Crystal & Space group & Functional & Remark & Result & experimental value \\
\hline
monoclinic CaEr2Se4 & P2/m & hybrid DFT (HSE06) & 4f levels left out & calculated smallest direct gap 1.87 eV & - \\
trigonal NaCaFeF6 & P312 & r2SCAN+U & - & calculated smallest direct gap 4.14 eV & - \\
cubic LiPF6 (lithium hexafluorophosphate) & Fm-3m & PBE0 & - & calculated smallest direct gap 11.14 eV; ρ_calc 2.58 g/cm^3; formation energy with respect to competing phases -61 meV atom⁻¹ & LiPF6 (R-3): density = 2.84 g/cm³ \\
cubic Cu4I3Br & P-43m & hybrid DFT (HSE06) & - & calculated smallest direct gap 2.50 eV & - \\
NiMnI2 & R3m & DFT (r2SCAN) & - & calculated smallest direct gap 1.46 eV & - \\
orthorhombic CoCl2 (cobalt chloride) & Cmce & hybrid DFT (HSE06) & - & calculated smallest direct gap 4.19 eV & CoCl2 (R-3m): optical gap = 3.35 eV (single crystal, charge-transfer absorption edge) \\
Sr2Fe2O5 & I4/mmm & DFT (r2SCAN) & - & calculated smallest direct gap 1.18 eV & Sr2Fe2O5 (Ima2): band gap = 2.0 eV (film, optical transmission edge) \\
trigonal Tl3BiO3 & P31m & hybrid DFT (HSE06) & - & calculated smallest direct gap 2.69 eV & - \\